Task: estimate the LDA result for the Te-I (0001) surface (11.9 Å thick layer).
Answer: ionisation energy 5.4 eV
Experimentally, Te (P3121) has an ionisation energy of 4.9 eV (photoemission threshold).

Q: What does r2SCAN give for the 2H-SiC (10$\bar{1}$0) surface (d$_{slab}$ = 8.0 Å, hydrogen termination)?
A: The ionisation energy is 5.2 eV.

Task: estimate the PBE result for the tetragonal TlSe (101) surface in #140 (5.4 Å thick layer).
Answer: ionisation energy 5.4 eV

Task: estimate the PBE result for a (001)-oriented film of SiO$_2$ (ca. 9 Å thick, outermost oxygen exchanged for selenium).
Answer: ionisation energy 6.4 eV

Task: estimate the r2SCAN+D4 result for a 2D slab of ordered AlSe$_{0.5}$S$_{0.5}$ in #186 (layer count 2).
Answer: ionisation energy 6.1 eV

Task: estimate the PBE result for a 2D slab of ordered MoSe$_{1.75}$S$_{0.25}$ (remark: doubtful).
Answer: ionisation energy 5.3 eV

Task: estimate the r2SCAN result for the ordered AlAs$_{0.5}$Sb$_{0.5}$ (11$\bar{2}$0) surface in #160 (6.3 Å thick layer).
Answer: ionisation energy 5.3 eV

Task: estimate the PBE+D3(BJ) result for the rock-salt ZnO (001) surface (8.5 Å thick layer).
Answer: ionisation energy 5.1 eV
As measured, ZnO (P63mc) has an ionisation energy of 8 eV (approximate).

Task: estimate the PBE result for the (0001) surface of GaAlO3 in R-3 (17.9 Å film).
Answer: ionisation energy 6.5 eV

Q: What does PBE give for the AlSb (110) surface in #216 (15.4 Å thick layer)?
A: The ionisation energy is 4.8 eV.
Measurements on the (110) surface of AlSb (F-43m) find an ionisation energy of 5.22 eV (single crystal, (110) face, 2e+17 carriers per cm³, 300 K, p-type, photoemission threshold).

Task: estimate the optB86b-vdW result for a 2D slab of BiSbTe$_3$ in #11 (1 monolayer).
Answer: ionisation energy 5.3 eV

Task: estimate the PBE+D3 result for a sheet of tetragonal BiOI in P4/nmm (2 layers).
Answer: ionisation energy 6.3 eV

Task: estimate the HSE06 result for the (100) surface of In3PAsSb in Imm2 (4.4 Å film).
Answer: ionisation energy 5.2 eV

Q: What does HSE06 give for a 2D slab of SnZrS$_4$?
A: The ionisation energy is 7.2 eV.

Task: estimate the HSE06 result for the hexagonal ZnSe (11$\bar{2}$0) surface (10.1 Å thick layer).
Answer: ionisation energy 6.5 eV
Measurements on ZnSe (phase not stated) find an ionisation energy of 6.82 eV (photothreshold).

Task: estimate the HSE06@PBE result for a 2D slab of ordered W$_{0.5}$Mo$_{0.5}$O$_3$ in #6 (layer count 2) (remark: doubtful).
Answer: ionisation energy 8.8 eV

Q: What does HSE06 give for a 2D slab of ordered SnSe$_{1.5}$S$_{0.5}$?
A: The ionisation energy is 6.7 eV.

Task: estimate the rVV10 result for a sheet of ZrSSe in Cm (1 layer).
Answer: ionisation energy 6.1 eV

Q: What does PBE0@PBE give for the (11-20) surface of CdZnTe2 in R3m (6.6 Å film)?
A: The ionisation energy is 6.1 eV.

Task: estimate the r2SCAN result for the Si$_2$CGe (11$\bar{2}$0) surface in #156 (6.8 Å thick layer).
Answer: ionisation energy 4.6 eV

Q: What does vdW-DF2 give for the SrSO$_3$ (010) surface in #11 (7.9 Å thick layer)?
A: The ionisation energy is 6.2 eV.

Task: estimate the r2SCAN+D3(BJ) result for a 2D slab of SnGeBi$_4$Se$_8$ in #8 (1 monolayer) (remark: doubtful).
Answer: ionisation energy 5.8 eV

Q: What does PBE+D3(BJ) give for a 2D slab of Sn$_3$S$_4$Se$_2$ in #8 (1 monolayer) (remark: doubtful)?
A: The ionisation energy is 6.1 eV.

Q: What does PBE give for a (001) film of SrTe (about 13 Å thick, with Ca for the outermost Sr)?
A: The ionisation energy is 4.9 eV.

Q: What does WC give for the CsSrBr$_3$ (001) surface in #62 (12.1 Å thick layer)?
A: The ionisation energy is 6.2 eV.

Task: estimate the PBE0@PBE result for a 2D slab of BiSb$_3$Se$_2$Te$_4$ in #8 (1 monolayer).
Answer: ionisation energy 5.5 eV

Task: estimate the HSE06 result for a sheet of In3AlGa2S6 (remark: doubtful).
Answer: ionisation energy 7.2 eV

Q: What does HSE06@PBE give for the (0001) surface of CaMg2Sb2 in P-3m1 (22.4 Å film)?
A: The ionisation energy is 4.2 eV.

Q: What does rSCAN give for a 2D slab of rhombohedral WS$_2$ (layer count 4) (remark: doubtful)?
A: The ionisation energy is 5.2 eV.
As measured, WS2 (R3m) has an ionisation energy of 5.74 eV (film, 1 layer).

Task: estimate the HSE06@PBE result for the SnCd$_2$F$_6$ (100) surface in #139 (7.9 Å thick layer).
Answer: ionisation energy 6.5 eV

Task: estimate the RPBE+D3 result for the rock-salt MgS (001) surface (5.2 Å thick layer).
Answer: ionisation energy 5.7 eV

Q: What does PBE0@PBE give for a 2D slab of Zr$_2$SnPtS$_8$ in #12 (1 monolayer)?
A: The ionisation energy is 7.3 eV.